DFT results

Co$_{3}$Al in P-3m1, -1% uniaxial strain along [11-20] by EAM (force field) -> volume 11.6 Å³ per atom
CdHgSe$_{2}$ in P3m1 by PBEsol -> volume 28.6 Å³ per atom
ScInO$_{3}$ in R3c, -2.4% biaxial strain in the (0001) plane by PBEsol -> average in-plane stress (σ$_{xx}$ + σ$_{yy}$)/2 (tensile > 0) -8.135 GPa
HfTa2C2Si in P3m1, +1.5% shear strain between [0001] and [1-100] by LDA -> electronic density of states near the Fermi level (within about 0.2 eV) 0.418 states/eV per atom
Be$_{4}$TeO$_{7}$ in F-43m, at 3 GPa by PBE0@PBE -> calculated energy band gap 4.15 eV
HgTiNSb in P3m1, at 8 GPa by PBE -> change in cell volume -15.19 %
Li$_{3}$Bi in P6$_{3}$/mmc by HSE06@PBE -> calculated E$_{g}$ (direct) 1.521 eV
IrNbS4, sheet by PW91 -> calculated E$_{g}$ (direct) 0.439 eV
Pt$_{3}$S$_{2}$Se$_{4}$ in P-3m1 by PBE+D3(BJ) (remark: doubtful) -> electronic density of states near the Fermi level (within about 0.2 eV) 0.190 states/eV per atom
Ba2ZrPbO6 in P4/mmm by PBEsol -> ΔE$_{f}$ -2.58 eV per atom
YInGa$_{2}$O$_{6}$ in R3 by PBE -> electron effective mass 0.27 m_0
Sn$_{2}$Si$_{4}$C$_{3}$Ge$_{3}$ in P3m1 by rev-vdW-DF2 -> unit cell dimension c 21.24 Å, ρ 4.812 g/cc, average nearest-neighbor distance 2.168 Å
wurtzite GaN in P63mc by PET-OMat-S (machine-learned potential) -> ΔE$_{f}$ -0.52 eV per atom [lab value: formation enthalpy = -160 kJ/mol (298 K, thermochemical tables)]
AlN, 2D slab by GLLB-SC -> calculated E$_{g}$ (direct) 6.538 eV
Sn3SiO8 in R-3, -1.5% biaxial strain in the (10-10) plane by PBE -> calculated E$_{g}$ (direct) 1.235 eV
Mg2SnSiN4 in Ama2 by PBEsol -> volume 12.2 Å³ per atom
YAsSe$_{2}$Te$_{2}$ in P-6m2 by PBE+D3(BJ) -> ρ 5.928 g/cc, average nearest-neighbor distance 2.870 Å, cell parameter a 4.025 Å, unit cell dimension c 11.52 Å, average of the 6 shortest interatomic distances from the As site 2.899 Å
In2GaAlO6 in R3 by MACE-MPA-0 (machine-learned potential) -> Hill shear modulus 81.34 GPa, Young's modulus (Voigt–Reuss–Hill average) 210.1 GPa, elastic tensor component C$_{11}$ 320.3 GPa, elastic tensor component C$_{12}$ 146.1 GPa, elastic tensor component C$_{13}$ 92.01 GPa, elastic tensor component C$_{33}$ 241.4 GPa
B2Al3AsSb4 in Imm2 by MACE-MPA-0 (machine-learned potential) -> bulk modulus B 65 GPa
Sc$_{2}$InGaO$_{6}$ in R3, -2.25% uniaxial strain along [11-20] by PBE -> ΔE vs. the undeformed cell 3.852 meV/atom, applied uniaxial stress (σ > 0 for tension) -4.428 GPa
SiSn in R3m, -2.25% uniaxial strain along [11-20] by GFN1-xTB (tight binding) -> volume 27.1 Å³ per atom
ReRu in P3m1, +1.5% biaxial strain in the (0001) plane by PBEsol -> out-of-plane strain normal to (0001) -0.950 %
Fe$_{2}$Co$_{3}$Ni$_{2}$ in I4mm, +1.2% uniaxial strain along [110] by PBE -> cell parameter a 2.486 Å, unit cell dimension c 25.30 Å, ρ 8.620 g/cc, average nearest-neighbor distance 2.468 Å, min. Co–1NN distance 2.443 Å, longest Co–X distance (X = first-shell neighbor) 2.581 Å
CrVO4-type FePO$_{4}$, spins alternating (001) planes by rSCAN -> calculated energy band gap 1.41 eV
SiSe$_{2}$ in P3$_{2}$21 by r2SCAN -> volume 25.7 Å³ per atom [lab value: SiSe2 (Ibam): volume = 28.25 Å³/atom (diffraction)]
Fe3AsO7 in R3m by CHGNet 0.3.0 (machine-learned potential) (remark: without LO-TO splitting) -> ω$_{max}$(Γ) 804 cm^-1
Sn$_{3}$S$_{5}$Se in P3m1, at 0.5 GPa by r2SCAN+rVV10 -> volume 23.1 Å³ per atom
zinc-blende GaAs in F-43m by vdW-DF-cx (remark: without LO-TO splitting) -> ω$_{max}$(Γ) 262 cm^-1 [lab value: highest zone-centre phonon = 267.5 cm⁻¹ (zone-centre TO phonon)]
Ga$_{2}$BAs$_{3}$ in P3m1, +2% biaxial strain in the (0001) plane by MACE-MPA-0 (machine-learned potential) -> lowest Γ-point phonon frequency excluding acoustic modes (imaginary reported as negative) 58.79 cm^-1
CrPtO$_{2}$ in C2/m, -1% biaxial strain in the (010) plane by PBEsol -> volume 10.6 Å³ per atom
ε-FeSi in P2$_{1}$3, -1% biaxial strain in the (111) plane by TPSS -> calculated energy band gap 0.19 eV [lab value: unstrained FeSi (cubic, P213): band gap = 0.06 eV (single crystal, electrical resistivity)]
SnGe3Si2N8 in Pm, +2.4% uniaxial strain along [100] by PBEsol -> volume 12.4 Å³ per atom